We ran LDA on lanthanum fluoride selenide (R-3m) and found that its calculated smallest direct gap is 2.440 eV. Experiment gives LaSeF (P4/nmm) a band gap of 2.3 eV (powder, diffuse reflectance).
We ran GGA-PBEsol on BiCa2ScO6 (R3) (sheared by +3.38% between the [0001] and [11-20] axes) and found that its lowest optical phonon at the zone centre (negative if imaginary) is 168.9 cm⁻¹, its mean electronic relative permittivity is 4.946 and its long-wavelength refractive index (mean over directions) is 2.224.
When Ru2W3NbC3 (P3m1) is calculated with PET-MAD-S 1.6 (machine-learned potential) (remark: without LO-TO splitting), the highest zone-center phonon frequency is 623 cm⁻¹.
We ran r²SCAN on PdTl2F6 (Fm-3m) (remark: doubtful: two programs disagree under PBEsol) and found that its static dielectric constant is 12.5.
We ran LDA on Mg4CsPAs2 (P4/mmm) ((100) in-plane biaxial strain of +1%) and found that its volume is 25.1 Å³ per atom.
When Fe4Y2SiGe3 (Amm2) is calculated with GAM (remark: doubtful: it relaxed to a cell whose proportions differ from the given one's by over 8%), the formation energy is -0.30 eV per atom.
We ran LDA on alpha-germanium telluride ((10-10) in-plane biaxial strain of -1.6%) and found that its volume is 24.9 Å³ per atom. As measured, unstrained GeTe (Fm-3m) has a volume of 26.81 Å³/atom (diffraction).
We ran r2SCAN+rVV10 on CuAuCo (P3m1) (+3% biaxial (11-20) strain at constant perpendicular cell length) and found that its net magnetic moment is 0.66 μB per atom.